sphalerite zinc telluride, (1 1 0) surface plane, film thickness 19.3 Å | PBE+D3(BJ) | computed electronic band gap 1.60 eV [experiment: bulk ZnTe (F-43m): band gap = 2.26 eV]
TiWO5 (Pmn21) | HSEsol | computed electronic band gap 2.40 eV
ordered In<sub>0.8</sub>Ga<sub>0.2</sub>Sb<sub>0.4</sub>As<sub>0.6</sub> (Cm) | PBEsol+D3(BJ) | computed electronic band gap 0.00 eV
LN-type zinc metastannate, (11-20) surface plane, film thickness 5.4 Å | GGA-PBE | computed electronic band gap 1.17 eV [experiment: bulk ZnSnO3 (R3c): band gap = 3.4 eV]
W2S3Te (Pmc21) | r2SCAN+D3(BJ) | computed electronic band gap 0.99 eV
ordered Hf<sub>0.5</sub>Ti<sub>0.5</sub>O<sub>2</sub> (C2/m), (1 0 0) surface plane, film thickness 6.1 Å | B3LYP | computed electronic band gap 3.76 eV [experiment: Hf0.5Ti0.5O2 (orthorhombic, Pbcn): optical gap = 3.42 eV (film, as deposited, indirect allowed transition, XPS Hf:Ti 0.48:0.52, optical absorption)]
FeSi-type ruthenium monosilicide (P2<sub>1</sub>3), (0 0 1) surface plane, film thickness 11.8 Å | PBE0 | computed electronic band gap 0.00 eV [experiment: bulk RuSi (P213): band gap = 0.26 eV (electrical transport)]
S<sub>4</sub>SnZr (P2/m), 2D slab, 3-layer | HSE | computed electronic band gap 0.96 eV
Li<sub>2</sub>Sn<sub>5</sub> (P4/mbm), (1 0 0) surface plane, film thickness 15.3 Å | LDA | computed electronic band gap 0.00 eV
BiSb<sub>3</sub>Te<sub>6</sub> (Cm), 2D slab, 2-layer | PBE+D3(BJ) | computed electronic band gap 0.19 eV [experiment: bulk BiSb3Te6 (alloy, R-3m): band gap = 0.17 eV (FTIR absorption edge)]
Ni<sub>4</sub>VZr (C2/m), (1 0 0) surface plane, film thickness 3.9 Å | GGA-PBEsol | computed electronic band gap 0.00 eV
AlGa2P3O12 (C2) | HSE06@PBE | computed electronic band gap 6.55 eV
Au2In2SnSb (Amm2) | GGA-PBEsol | computed electronic band gap 0.00 eV
ordered Cd<sub>0.75</sub>Zn<sub>0.25</sub>Se (Pmm2) | HSE06@PBE | computed electronic band gap 1.37 eV
ordered Si<sub>0.5</sub>Ge<sub>0.5</sub> (Iba2), (1 0 0) surface plane, 10.2 Å slab, dangling bonds saturated with H | rev-vdW-DF2 (remark: doubtful: the gap is so narrow that the bands may be crossed or inverted) | computed electronic band gap 0.10 eV [experiment: Si0.5Ge0.5 (alloy, amorphous): optical gap = 1.43 eV (film, hydrogenated a-Si,Ge:H, about 50 at.% Ge, magnetron sputtered, Tauc plot)]
CoFe<sub>2</sub>Ni (Pmmm), (1 1 0) surface plane, film thickness 4.1 Å | GGA-PBEsol | computed electronic band gap 0.00 eV